EuRhGe3 (I4mm) was studied in r2SCAN meta-GGA, where its modulus of elasticity in shear equals 43.2 GPa, its Young's modulus (Y) equals 113 GPa, its Poisson's ratio equals 0.30, its density equals 8.04 g/cm³, its K equals 96.0 GPa and its universal anisotropic index equals 0.04. Experimentally, it has a bulk modulus of 73 GPa (powder, synchrotron XRD in helium).
Pt2PdIn (P4/mmm) was studied in r2SCAN meta-GGA, where its modulus of elasticity in shear equals 55.6 GPa, its Young's modulus (Y) equals 153 GPa, its Poisson's ratio equals 0.37, its density equals 15.8 g/cm³, its K equals 198 GPa and its universal anisotropic index equals 0.86.
Within r²SCAN+rVV10, BaAl2Se2S2 (Cccm) is found to have a modulus of elasticity in shear of 21.0 GPa, a Young's modulus (Y) of 52.8 GPa, a Poisson's ratio of 0.26, a density of 3.63 g/cm³, a K of 35.0 GPa and a universal anisotropic index of 0.42.
H5As3O10 (P-1) was studied in r²SCAN+rVV10, where its modulus of elasticity in shear equals 21.7 GPa, its Young's modulus (Y) equals 53.0 GPa, its Poisson's ratio equals 0.22, its density equals 3.63 g/cm³, its K equals 27.8 GPa and its universal anisotropic index equals 3.8.
Within r²SCAN+rVV10, Bi3SbSe3 (P21/m) is found to have a modulus of elasticity in shear of 15.8 GPa, a Young's modulus (Y) of 39.5 GPa, a Poisson's ratio of 0.25, a density of 7.31 g/cm³, a K of 21.8 GPa and a universal anisotropic index of 5.5.
Within r2SCAN meta-GGA, Mg2B (R3m) is found to have a modulus of elasticity in shear of 42.7 GPa, a Young's modulus (Y) of 106 GPa, a Poisson's ratio of 0.24, a density of 2.08 g/cm³, a K of 65.7 GPa and a universal anisotropic index of 2.5.
Ti3MoIr2 (Cmmm) was studied in r2SCAN meta-GGA, where its modulus of elasticity in shear equals 107 GPa, its Young's modulus (Y) equals 277 GPa, its Poisson's ratio equals 0.30, its density equals 11.5 g/cm³, its K equals 228 GPa and its universal anisotropic index equals 0.15.
Within r²SCAN+rVV10, Sr6In2ON (Fm-3m) is found to have a modulus of elasticity in shear of 32.7 GPa, a Young's modulus (Y) of 78.2 GPa, a Poisson's ratio of 0.20, a density of 4.59 g/cm³, a K of 43.1 GPa and a universal anisotropic index of 0.06.
Ti2FePtSb2 (I-42d) was studied in r2SCAN meta-GGA, where its modulus of elasticity in shear equals 68.5 GPa, its Young's modulus (Y) equals 179 GPa, its Poisson's ratio equals 0.31, its density equals 8.93 g/cm³, its K equals 154 GPa and its universal anisotropic index equals 0.02.
orthorhombic Zr7Ni10 (Cmce) was studied in r2SCAN meta-GGA, where its modulus of elasticity in shear equals 42.5 GPa, its Young's modulus (Y) equals 117 GPa, its Poisson's ratio equals 0.38, its density equals 7.93 g/cm³, its K equals 158 GPa and its universal anisotropic index equals 0.14.
FePd6Au2 (C2/m) was studied in r2SCAN meta-GGA, where its modulus of elasticity in shear equals 52.0 GPa, its Young's modulus (Y) equals 142 GPa, its Poisson's ratio equals 0.37, its density equals 13.2 g/cm³, its K equals 177 GPa and its universal anisotropic index equals 1.5.
Within r2SCAN meta-GGA, Ba2MgSeO6 (Fm-3m) is found to have a modulus of elasticity in shear of 80.3 GPa, a Young's modulus (Y) of 200 GPa, a Poisson's ratio of 0.24, a density of 6.22 g/cm³, a K of 131 GPa and a universal anisotropic index of 0.79.